We ran r2SCAN on ordered InTe0.5S0.5 (Fmmm) (ε_biax = +1% in the (001) plane) and found that its longest Te–neighbour distance in the first coordination sphere is 2.827 Å and its ε_⊥ (normal to the (001) plane) is -0.715 %.

When Sc2AlN3 (P-3m1) is calculated with LDA, the computed E_g is 0.3 eV.

We ran GW (G₀W₀@PBE) on CdZnTe2 (P-4m2) and found that its computed E_g is 1.7 eV.

When ZrNb4C2N3 (R3m) (ε_biax = -1.6% in the (0001) plane) is calculated with PBEsol, the volume is 11 Å³ per atom.

When wurtzite CdS (P63mc) is calculated with PBE, the volume is 26 Å³ per atom. Measurements on it find a volume of 25.12 Å³/atom (diffraction).

We ran PBEsol on zinc blende AlP (F-43m) (under 1.5 GPa) and found that its computed min. direct gap is 3.273 eV. When AlP (cubic, F-43m) at ambient pressure is measured, the smallest direct gap is 3.6 eV (4.2 K, at Γ point).

When wurtzite InN (P63mc) (+3% biaxial strain in the (10-10) plane, other dimensions held) is calculated with PBEsol, the lowest ω_opt(Γ) (< 0 if imaginary) is 85.04 cm⁻¹.

We ran PET-OMAD-S (machine-learned potential) on NbW2CN2 (P-6m2) and found that its ΔH_f is -0.7 eV per atom.

We ran PBE on Ti4CrC5 (R-3m) and found that its volume is 10 Å³ per atom.

We ran vdW-DF2 on SiGe (Imm2) (+1% biaxial strain in the (010) plane, other dimensions held) and found that its electron band mass is 0.24 mₑ.

When HfTaNbSi6 (P2) is calculated with PBEsol, the average distance from the Nb site to its 10 nearest neighbors is 2.715 Å.

When ZrN (P-6m2) is calculated with PBEsol, the electronic DOS in a window of about ±0.2 eV centered on the Fermi energy is 0.741 states/eV per atom and the energy difference ΔE with respect to the P63/mmc phase is 353.1 meV per atom.